DFT results

PBEsol+SOC predicts that K2Na2HgAs2 (space group R-3m) has a volume of 32.7 Å³ per atom.

SevenNet-0 (machine-learned potential) predicts that ZrSi2C3 (space group Imm2) has a volume of 12.2 Å³ per atom.

r2SCAN meta-GGA predicts that W2TiSi2C5 (space group R3m) (+2% uniaxial strain along [0001]) has a volume of 12.0 Å³ per atom.

SevenNet-0 (machine-learned potential) predicts that W2VSi2 (space group P4/mbm) has a volume of 14.3 Å³ per atom.

GGA-PBEsol predicts that In4N2PAs (space group Cm) has a volume of 20.7 Å³ per atom.

GGA-PBEsol predicts that Si7C (space group Amm2) (-1% biaxial strain in the (010) plane) has a volume of 17.0 Å³ per atom.

SevenNet-0 (machine-learned potential) gives Sr2CoZnO2Se2 (space group P3m1) (remark: not the ground state) a volume of 21.4 Å³ per atom.

MACE-MPA-0 (machine-learned potential) predicts that Sn2AlNbO6 (space group Pmm2) has a volume of 13.9 Å³ per atom.

GGA-PBEsol predicts that NiGe2 (space group Pnnm) has a volume of 15.1 Å³ per atom.

HSE06+D3 gives Cd2Al2Se5 (space group P-3m1) a volume of 24.6 Å³ per atom.

SevenNet-l3i5 (machine-learned potential) gives LaCo2B2 (space group Fddd) a volume of 13.1 Å³ per atom.

r2SCAN meta-GGA predicts that wolframite-type MgMoO4 (space group P2/c) has a volume of 10.9 Å³ per atom. Experimentally, MgMoO4 (C2/m) has a volume of 13.23 Å³/atom (293 K, diffraction).

r2SCAN meta-GGA predicts that Pb5HgTe6 (space group C2/m) has a volume of 33.8 Å³ per atom.

HSE06 hybrid DFT predicts that TiNi2Si2 (space group I4/mmm) has a volume of 12.6 Å³ per atom.

PET-OMat-S (machine-learned potential) predicts that Pt4Ni3PdSi4 (space group I-42m) has a volume of 13.4 Å³ per atom.

PET-OMat-S (machine-learned potential) predicts that Ge3Si2C (space group P3m1) (+2.4% biaxial strain in the (11-20) plane) has a volume of 19.2 Å³ per atom.

optPBE-vdW predicts that Ga4Al2As5P (space group Cm) has a volume of 23.4 Å³ per atom.

PET-MAD-S 1.6 (machine-learned potential) predicts that ScAlPAs (space group R3m) (+0.5% biaxial strain in the (11-20) plane) has a volume of 24.6 Å³ per atom.

DFT-LDA predicts that ScIrGa2 (space group Cmcm) has a volume of 16.1 Å³ per atom.

vdW-DF3-opt2 gives wurtzite ZnTe a volume of 28.6 Å³ per atom. Experiment gives ZnTe (P63mc) a volume of 27.59 Å³/atom (diffraction).

OFR2 gives NbW (space group Cmme) a volume of 16.6 Å³ per atom.

GGA-PBEsol predicts that Ti3VNiZn (space group Imm2) has a volume of 14.3 Å³ per atom.

GGA-PBEsol gives MgMoRu2 (space group P4/mmm) a volume of 14.6 Å³ per atom.

GGA-PBEsol predicts that HgO (space group R3m) has a volume of 17.3 Å³ per atom. In experiments on HgO (Imm2), the volume is 16.13 Å³/atom (diffraction).